With DFT-PBEsol, we obtain for BaP2O6 in P-31m (remark: without LO-TO splitting) a top optical phonon of 892 cm⁻¹.
With PET-OMAD-S+D3(BJ) (machine-learned potential), we obtain for CaMgSbCl in R-3m (remark: without LO-TO splitting) a top optical phonon of 267 cm⁻¹.
Calculations on Ta2V3CN4 in P3m1 with DFT-PBEsol (remark: without LO-TO splitting) yield a top optical phonon of 697 cm⁻¹.
Calculations on beta-HgS in F-43m (-0.5% uniaxial strain along [001]) with PET-MAD-S 1.6+D3(BJ) (machine-learned potential) (remark: without LO-TO splitting) yield a top optical phonon of 159 cm⁻¹. In the lab, HgS (F-43m) shows a highest zone-centre phonon of 177 cm⁻¹ (film, optical spectra).
With PET-OMAD-S (machine-learned potential), we obtain for SbTeS in C2/m (remark: doubtful: it relaxed to a cell whose proportions differ from the given one's by over 8%; without LO-TO splitting) a top optical phonon of 296 cm⁻¹.
Calculations on kotulskite (PdTe) in P63/mmc (-0.5% biaxial strain in the (0001) plane) with DFT-r2SCAN (remark: without LO-TO splitting) yield a top optical phonon of 163 cm⁻¹.
With CHGNet 0.3.0 (machine-learned potential), we obtain for Cu2GeS3 in Imm2 (+2.4% uniaxial deformation along [001]) (remark: without LO-TO splitting) a top optical phonon of 292 cm⁻¹.
Calculations on BaMg2As2O8 in R-3 with DFT-PBEsol (remark: without LO-TO splitting) yield a top optical phonon of 882 cm⁻¹.
Calculations on CdHgZnSe3 in Imm2 with PET-OMAD-S (machine-learned potential) (remark: without LO-TO splitting) yield a top optical phonon of 201 cm⁻¹.
Calculations on LiICl2 in P63/mmc with DFT-PBEsol (remark: without LO-TO splitting) yield a top optical phonon of 298 cm⁻¹.
Calculations on Ag2CoAl3 in P4/mmm with PET-OMat-S (machine-learned potential) (remark: without LO-TO splitting) yield a top optical phonon of 312 cm⁻¹.
Calculations on BaAuGe3 in I4mm with MACE-MPA-0 (machine-learned potential) (remark: without LO-TO splitting) yield a top optical phonon of 170 cm⁻¹.
Calculations on BaSrScNbO6 in Cm (+1% biaxial strain parallel to (001)) with DFT-PBEsol (remark: without LO-TO splitting) yield a top optical phonon of 787 cm⁻¹.
Calculations on BaSrMg in F-43m with HISS (remark: without LO-TO splitting) yield a top optical phonon of 140 cm⁻¹.
Calculations on Ca3SSe2 in P-3m1 (external pressure of 1 GPa) with DFT-r2SCAN (remark: without LO-TO splitting) yield a top optical phonon of 295 cm⁻¹.
Calculations on Hf2GeTiO8 in Cmm2 (using the Hf2ZrTiO8 cell parameters) with DFT-PBEsol (remark: without LO-TO splitting) yield a top optical phonon of 724 cm⁻¹.
Calculations on MgCd3Hg2S6 in P3m1 (-0.8% uniaxial deformation along [11-20]) with DFT-HSE06 (remark: without LO-TO splitting) yield a top optical phonon of 367 cm⁻¹.
Calculations on CoB2O4 in C2/c with DFT-PBEsol (remark: not the ground state; without LO-TO splitting) yield a top optical phonon of 1117 cm⁻¹.
With DFT-r2SCAN, we obtain for SrRuNiO6 in P312 (remark: without LO-TO splitting) a top optical phonon of 708 cm⁻¹.
Calculations on argutite (GeO2) (+2.25% shear deformation between [001] and [110]) with DFT-HSE06 (remark: without LO-TO splitting) yield a top optical phonon of 867 cm⁻¹. Measurements on unstrained GeO2 (rutile, P42/mnm) find a highest zone-centre phonon of 870 cm⁻¹ (single crystal, B2g, Raman).
With DFT-HSE06, we obtain for Ca2CdZn2Te5 in I-4m2 (remark: without LO-TO splitting) a top optical phonon of 243 cm⁻¹.
Calculations on Sr2SnGaSi in Pm with DFT-r2SCAN (remark: without LO-TO splitting) yield a top optical phonon of 347 cm⁻¹.
With rVV10, we obtain for 1T-NbSe2 (remark: without LO-TO splitting) a top optical phonon of 289 cm⁻¹.
Calculations on IrRhIn2 in Fm-3m with BEEF-vdW (remark: without LO-TO splitting) yield a top optical phonon of 162 cm⁻¹.